DFT results

| crystal | symmetry | case | experiment | method | remark | result |
|---|---|---|---|---|---|---|
| full-Heusler Co2FeAl | - | - | CoFe0.5Al0.5 (Pm-3m): ordered moment = 2.68 μB (film, 10 nm, for Fe, 300 K, XMCD sum rules) | vdW-DF-cx | - | mean Fermi velocity 5.989 10⁵ m/s; largest spin moment on one atom 2.780 μB |
| orthorhombic Si3C2Ge | Cmc21 | pressurized to 4 GPa | - | GFN1-xTB (tight binding) | doubtful: it relaxed to a cell whose proportions differ from the given one's by over 8% | volume 14.6 Å³/atom |
| hcp elemental iron | - | +1% equibiaxial strain in (0001) | - | PET-MAD-S 1.6 (machine-learned potential) | - | energy relative to the unstrained cell 3.413 meV/atom; mean in-plane stress, positive in tension 5.464 GPa |
| tetragonal lead copper mercury oxide Pb2CuHgO4 | P4/mmm | - | - | WC | doubtful: it includes the strain energy of another functional's geometry | formation energy -0.78 eV/atom |
| trigonal Pb3S2Se | P-3m1 | - | - | MACE-MPA-0 (machine-learned potential) | - | bulk modulus 47 GPa |
| Ruddlesden-Popper distrontium stannate | I4/mmm | - | Sr2SnO4 (Cmce): optical gap = 4.6 eV (roughly, at an unstated temperature, by optical absorption) | HSE06@PBE | - | calculated band gap 4.15 eV |
| tetragonal NbTiCSi | P4/mmm | pressurized to 3 GPa | - | PBE | - | volume 13.5 Å³/atom |
| rhombohedral potassium aluminum tantalum chloride K4AlTaCl12 | R-3m | - | - | PET-MAD-S 1.6 (machine-learned potential) | - | volume 27.5 Å³/atom |
| cubic sodium lithium titanium oxide NaLiTi4O8 | F-43m | - | - | PBE | - | volume 11.3 Å³/atom |
| cubic iron lead tantalum oxide FePb2TaO6 | Fm-3m | +2% equibiaxial strain in (111), other strain components zero | unstrained FePb2TaO6 (alloy, R3m): ordered moment = 3.08 μB (for Fe, 10 K, neutron powder diffraction) | WC | doubtful | largest spin moment on one atom 4.001 μB |
| trigonal niobium molybdenum nitride NbMoN2 | P-3m1 | P-3m1 ordering, 62% unlike pairs | - | PBEsol | - | density of states within about 0.4 eV of the Fermi level 0.429 states/eV per atom |
| monoclinic ZrHfCN | Cm | +3% equibiaxial strain in (010), other strain components zero | - | r²SCAN | - | density of states within about 0.2 eV of the Fermi level 0.246 states/eV per atom; energy relative to the unstrained cell 40.55 meV/atom; mean in-plane stress, positive in tension 16.68 GPa |